First-principles data

Crystal	Space group	Case	Method	Remark	Result	measured
CsCl-type cesium auride	#221	under uniaxial strain of -2.4% in the [001] direction	r²SCAN+D3(BJ)	-	hole mass (harmonic mean over directions) 0.183 m_e; energy relative to the unstrained cell 1.073 meV/atom; uniaxial stress, positive in tension -0.378 GPa	-
IrPt$_2$CuAl$_2$	#115	-	MS2	-	calculated band gap 0.00 eV	-
Ga$_2$AlAs$_3$	#119	biaxially strained by +3% in the (001) plane, cell otherwise fixed	PBEsol+D3(BJ)	-	calculated smallest direct gap 0.486 eV	-
Sr$_2$PbTiO$_6$	#99	-	GGA-PBE	-	density 5.792 g/cm³; mean distance to the nearest neighbour 2.104 Å; lattice constant a 3.914 Å; lattice constant c 9.852 Å; mean distance from the Pb site to its 6 nearest neighbours 2.310 Å	-
Ti$_2$TaVSi$_8$	#21	-	GGA-PBEsol	-	volume 13.6 Å³ per atom	-
Mg$_2$GeSiO$_6$	#9	applied [100]–[010] shear of +1.5%	RPBE	-	mean electron mass 0.46 electron masses	-
LiGaO$_2$ (lithium gallate)	#65	-	SevenNet-l3i5 (machine-learned potential)	-	energy of formation -1.99 eV per atom	-
L11 NiCu	-	-	GGA-PBEsol	-	lattice constant a 2.472 Å; lattice constant c 12.19 Å; density 9.436 g/cm³; mean distance to the nearest neighbour 2.472 Å; shortest distance from Cu to its first shell of neighbours 2.472 Å; longest distance from Cu to its first shell of neighbours 2.483 Å	-
GeSi$_5$N$_8$	#6	(001) biaxial strain, ε = -3%	MACE-MPA-0 (machine-learned potential)	-	energy relative to the unstrained cell 28.18 meV/atom; mean in-plane stress, positive in tension -14.36 GPa	-
Ca$_2$ScNbO$_6$	#123	under 1.5 GPa pressure	MACE-MPA-0 (machine-learned potential)	-	volume 13.2 Å³ per atom	-
Sn$_3$S$_2$Se$_4$	#146	under 1.5 GPa pressure	PBE+D3(BJ)	-	lowest optical phonon at the zone centre (negative if imaginary) 61.19 cm⁻¹	-
NbSnSe$_4$	-	freestanding sheet	GGA-PBE	doubtful	work function 5.27 eV	-
half-Heusler MnPtSb	-	-	LDA	-	volume 19.1 Å³ per atom	volume 19.81 Å³/atom (diffraction)
CdZnSSe	P3m1	-	PBE+D3(BJ)	-	lowest optical phonon at the zone centre (negative if imaginary) 41.18 cm⁻¹	-
Fe$_2$Co$_3$Ga	#123	(100) biaxial strain, ε = -1.5%	PET-OMat-S (machine-learned potential)	-	volume 11.6 Å³ per atom	-
Si3GeO8	Pmmm	+1% uniaxial strain along [100]	PET-OMat-S (machine-learned potential)	-	volume 8.5 Å³ per atom	-